Simulation summary

crystal; space group; case; method; remark; polycrystalline longitudinal sound velocity [km s⁻¹]; polycrystalline shear wave velocity [km s⁻¹]; θ_D^el [K]; experimental value
Ba2BiNbO6; Fm-3m; -; MACE-MPA-0 (machine-learned potential); -; 5.306; 2.551; 334.7; -
face-centered cubic Pd; -; -; GFN1-xTB (tight binding); -; 3.869; 1.077; 145.7; longitudinal speed of sound = 4540 m/s (fcc, 293 K), transverse speed of sound = 1900 m/s (fcc), Debye temperature = 274 K (fcc)
ordered InP0.5As0.5; P-4m2; -; DFT (PBE); doubtful: the k-mesh, or the interpolation on it, may be too coarse; 4.136; 2.175; 238.3; -
rock-salt GeSe; -; -; MACE-MPA-0 (machine-learned potential); -; 4.384; 2.448; 286.6; -
PtAu; P-6m2; -; RPBE; -; 3.604; 1.635; 212.7; -
Sc3BPb; Pm-3m; -; PET-OMAD-S (machine-learned potential); -; 5.372; 3.393; 410.7; -
half-Heusler MgAuSn; F-43m; -; PET-OMAD-S (machine-learned potential); -; 3.634; 1.897; 225.6; -
L10 NiPt; -; -; r2SCAN meta-GGA; -; 4.798; 2.513; 354.7; -
purple plague (AuAl2); Fm-3m; -; CHGNet 0.3.0 (machine-learned potential); -; 3.860; 0.801; 103.0; Debye temperature = 297 K (CaF2 type, calorimetric, from 1.4-4.2 K heat capacity, low-temperature calorimetry)
antiperovskite Ca3PbO; Pm-3m; -; DFT (PBEsol); -; 4.847; 3.052; 356.4; -
NaCl-type SnSe; -; -; DFT (PBE); -; 3.832; 2.205; 240.5; "SnSe (Pnma): transverse speed of sound = 1250 m/s (ultrasonic pulse echo), Debye temperature = 189 K (polycrystal, calorimetric, T^3 term of the low-temperature heat capacity); SnSe (α, Pnma): longitudinal speed of sound = 2717 m/s"
GdY3Ni4Sb4; P-43m; -; MACE-MPA-0 (machine-learned potential); -; 4.822; 2.744; 325.5; -
InB3P4; P-43m; at the lattice parameters of GaB3P4; AM05; doubtful; 8.131; 4.396; 610.1; -
In2Al3P2As3; Imm2; -; DFT (PBEsol); -; 5.324; 2.930; 338.0; -
rock-salt NaBr; -; -; MACE-MPA-0 (machine-learned potential); -; 3.305; 1.916; 209.5; longitudinal speed of sound = 3.33 km/s (NaCl structure, polycrystal, derived from elastic constants and density, VRH average), transverse speed of sound = 1.912 km/s (NaCl structure, polycrystal, derived from elastic constants and density, VRH average), Debye temperature = 224 K (NaCl structure, from elastic constants, near 0 K)
Ti; Fm-3m; -; MEAM (force field); -; 6.159; 3.216; 411.5; "Ti (P63/mmc): longitudinal speed of sound = 6.07 km/s (polycrystal, 295 K), transverse speed of sound = 3.125 km/s (polycrystal, 295 K); Ti (α, A3, P63/mmc): Debye temperature = 415 K"
ordered Y3In0.5Ga0.5C; Fm-3m; -; PET-MAD-S 1.6 (machine-learned potential); -; 5.706; 3.461; 399.0; -
fcc Re; -; -; PET-OMAD-S (machine-learned potential); -; 5.158; 2.632; 359.2; "Re (P63/mmc): Debye temperature = 430 K (calorimetric, low-temperature limit); Re (hcp, P63/mmc): longitudinal speed of sound = 5360 m/s, or 5.36 km/s (293 K), transverse speed of sound = 2930 m/s"
Cs2WI6; Fm-3m; -; MACE-MPA-0 (machine-learned potential); -; 1.367; 0.693; 64.18; -
GeC; F-43m; at the lattice parameters of SiC; PET-MAD-S 1.6+D3(BJ) (machine-learned potential); -; 9.331; 5.173; 790.1; -
cubic CrN; -; -; MACE-MPA-0 (machine-learned potential); not the ground state; 5.554; 2.434; 398.5; -
Zn3Mn; Pm-3m; at the lattice parameters of Ni3Mn; SevenNet-0 (machine-learned potential); -; 5.890; 2.349; 353.4; -
fcc Au; -; -; PET-MAD-S 1.6 (machine-learned potential); -; 2.833; 1.097; 141.7; longitudinal speed of sound = 3240 m/s (293 K, hard-drawn), transverse speed of sound = 1.2 km/s (approximate), Debye temperature = 165 K (low-temperature value)
ordered Ta0.75Nb0.25; Fm-3m; -; SevenNet-l3i5 (machine-learned potential); -; 3.845; 1.073; 138.2; Ta0.75Nb0.25 (alloy, Im-3m): Debye temperature = 260 K
HfZn2; Fd-3m; at the lattice parameters of HfCo2; PET-OMat-S (machine-learned potential); -; 5.726; 3.032; 424.2; unstrained HfZn2 (cubic Laves phase, MgCu2 type, Fd-3m): Debye temperature = 289 K (polycrystal, calorimetric, at 0 K, zero field)
wurtzite Si0.5Ge0.5; -; -; GFN1-xTB (tight binding); -; 5.902; 3.227; 375.8; -
Rb2PdI6; Fm-3m; -; PET-OMat-S (machine-learned potential); -; 1.781; 0.951; 91.19; -
VCo3N; Pm-3m; -; SevenNet-l3i5 (machine-learned potential); -; 6.219; 2.850; 440.8; -
cubic perovskite CsGeBr3; -; -; CHGNet 0.3.0 (machine-learned potential); -; 2.612; 1.195; 122.5; -
V6AlAs; Pm-3; -; SevenNet-l3i5 (machine-learned potential); -; 6.028; 2.719; 381.6; -
Nb4Co7Ge6; Im-3m; -; SevenNet-0 (machine-learned potential); -; 5.624; 2.615; 368.6; -
In3P2As; Pmn2_1; -; GFN1-xTB (tight binding); -; 4.280; 2.059; 229.7; -